| Crystal | Space group | experiment | Method | Cell length a [angstrom] |
|---|---|---|---|---|
| Tl3VS4 | I-43m | a = 7.504 Å (diffraction) | DFT-PBEsol | 7.441 |